formula & symmetry & system & method & remark & result & experimental value \\
\hline
Si2GeO6 & C2 & +2.4% biaxial strain in the (001) plane & PET-OMat-S (machine-learned potential) & - & strain-induced change in total energy 3.926 meV/atom; average in-plane stress (σxx + σyy)/2 (tensile > 0) 1.853 GPa & - \\
tetragonal CsPbFBr2 & No. 123 & ε_[110] = -2.25%, uniaxial & MACE-MPA-0+D3(BJ) (machine-learned potential) & - & strain-induced change in total energy 0.934 meV/atom; uniaxial stress σ (positive in tension) -0.369 GPa & - \\
trigonal SnSi4C5 & No. 156 & +0.8% isotropic strain within the (0001) plane & GFN1-xTB (tight binding) & - & lowest zone-center optical phonon frequency (negative if imaginary) 87.79 1/cm & - \\
MgTiO3 & R-3 & on the lattice of MgSnO3 & GGA-PBEsol & - & lowest zone-center optical phonon frequency (negative if imaginary) 186.1 1/cm; mean electronic dielectric constant ε∞ 4.781; n∞ (orientational average) 2.187; extraordinary minus ordinary refractive index -0.327 & unstrained MgTiO3 (geikielite (hexagonal), R-3): refractive index 2.19 (mean index) \\
orthorhombic SrCaMn2O5 & No. 47 & - & GGA-PBEsol & - & unit-cell edge length a 3.655 Å; b 5.383 Å; c-axis lattice parameter 5.396 Å; calculated density 4.967 g/cm³; average nearest-neighbor distance 2.033 Å & - \\
4H-Ge & - & - & LDA & - & lowest zone-center optical phonon frequency (negative if imaginary) 50.38 1/cm & - \\
hexagonal K2HgZnAs2 & No. 187 & - & LDA & - & formation energy from the elements -0.41 eV per atom & - \\
Sc6C5N & C2/m & - & PET-OMat-S (machine-learned potential) & - & average volume per atom 12.7 Å^3/atom & - \\
orthorhombic Sr3Al2Sn2 & No. 71 & +3% isotropic strain within the (001) plane & GGA-PBEsol & - & average volume per atom 32.3 Å^3/atom & unstrained Sr3Al2Sn2 (Immm): volume 31.21 Å³/atom (diffraction) \\
WSSe & - & 2D sheet & HSEsol & doubtful & E_vac − E_CBM 4.05 eV & - \\
Ga3AlAs4 & Pmm2 & +2% biaxial strain in the (100) plane & PET-OMAD-S (machine-learned potential) & - & strain-induced change in total energy 7.593 meV/atom; average in-plane stress (σxx + σyy)/2 (tensile > 0) 2.599 GPa & - \\
tetragonal LiNiO2 & No. 123 & +0.75% isotropic strain within the (110) plane & SevenNet-0 (machine-learned potential) & - & average volume per atom 8.5 Å^3/atom & - \\